DFT results

compound; space group; system; functional; remark; result; expt.
SnCuO2; P4mm; -; PBE+D3; -; V/N 16.0 Å3/atom; -
Hg2SeS; P-4m2; -; SevenNet-l3i5 (machine-learned potential); -; min. optical phonon freq. at Γ (imag. as negative) 18.89 1/cm; -
phenacite-type Ge3N4; -; +3% [0001] uniaxial strain; SevenNet-l3i5+D3(BJ) (machine-learned potential); -; "ΔE vs. the undeformed cell 10.87 meV per atom; σ (uniaxial, tension positive) 9.114 GPa"; -
In5GaAl2N8; Cm; -; r²SCAN; -; "lattice constant a 22.66 Å; b 3.372 Å; c-axis length 5.904 Å; density 6.162 g/cm³; mean NN distance 2.000 Å; conventional unit cell angle β 104.6 degrees"; -
Ag2PdSn; P3m1; -; GGA-PBEsol; doubtful; DOS near EF (about ±0.2 eV) 0.371 states/eV per atom; -
ZnCd3Te4; P-43m; -1.2% uniaxial strain along [110]; GGA-PBE; -; V/N 34.8 Å3/atom; -
RuPtMn2; F-43m; -; GGA-PBEsol; "not the ground state; doubtful"; "DOS near EF (about ±0.2 eV) 1.421 states/eV per atom; ⟨vF⟩ 2.398 10⁵ m/s; degree of spin polarisation around EF 12.44 %; largest on-site spin moment 2.698 μ_B"; -
WMoSSe3; P3m1; (0001)-plane biaxial strain: -2.25%, cell clamped out of plane; PET-MAD-S 1.6+D3(BJ) (machine-learned potential); -; "ΔE vs. the undeformed cell 15.34 meV per atom; mean in-plane normal stress in the tension-positive convention -5.763 GPa"; -
Ta3CN2; Amm2; -; MS2; doubtful: the average over energy may be far from the value at the Fermi level itself, and can even change the other way; DOS near EF (about ±0.2 eV) 0.218 states/eV per atom; -
NbTi3C4; R-3m; (0001) in-plane biaxial strain of -1%; GGA-PBE; -; calculated band gap 0.00 eV; -
Cs2HfCdBr6; P-3m1; -; RPBE; -; ΔHf -1.57 eV per atom; -
Ge4OS3; Pm; -2.4% [010] uniaxial strain; rev-vdW-DF2; -; calculated band gap 0.90 eV; -
Ge2PBr; -; sheet, +1% biaxial strain in its plane; GGA-PBEsol; -; me* 0.17 m₀; -
Pt3Pd4NiSi8; Pm; +3% [100] uniaxial strain; DFT-LDA; -; "lattice constant a 5.657 Å; b 3.434 Å; c-axis length 11.79 Å; density 9.384 g/cm³; mean NN distance 2.397 Å; shortest Pt nearest-neighbour distance 2.373 Å"; -
Pd2TeSeS2; Pc; +3.6% [001] uniaxial strain; r²SCAN; -; "lattice constant a 5.688 Å; b 5.838 Å; density 5.619 g/cm³; mean NN distance 2.336 Å; shortest S nearest-neighbour distance 2.264 Å; longest S bond length in the first coordination shell 2.429 Å"; -
beta-tridymite SiO2; P63/mmc; -1.2% [11-20] uniaxial strain; r²SCAN; -; V/N 16.8 Å3/atom; unstrained SiO2 (P63/mmc): volume 15.23 Å³/atom (diffraction)